Computed values

DFT-HSE06 predicts that cassiterite (tin(IV) oxide) has a theoretical VBM–CBM gap of 2.7 eV. When it is measured, the band gap is 3.6 eV (300 K, optical).
WC gives HfSSe (space group P3m1) (+4.5% shear strain between [0001] and [1-100]) a theoretical minimum direct band gap of 1.443 eV.
rev-vdW-DF2 gives MoCl6 (space group Im-3m) an enthalpy of formation of -0.9 eV/atom.
DFT-PBEsol gives CaSc2Sn2 (space group P4mm) (at 2 GPa) (remark: doubtful: the gap is so narrow that the bands may be crossed or inverted) a theoretical VBM–CBM gap of 0.0 eV.
EAM (force field) predicts that Co2PdNi2 (space group R-3m) (-1% biaxial strain in the (0001) plane) has a cell volume per atom of 12 Å3/atom.
DFT-HSE06 gives cubic SrTiO3 (space group Pm-3m) a theoretical minimum direct band gap of 3.673 eV. In experiments on it, the smallest direct gap is 3.75 eV (cubic perovskite).
DFT-r2SCAN gives diantimony tritelluride (Sb2Te3) (space group Immm) an electronic density of states near the Fermi level (within about 0.2 eV) of 0.624 states/eV per atom.
DFT-PBEsol predicts that ordered Sb2Se0.5S2.5 (space group P21/m) has a cell volume per atom of 24 Å3/atom.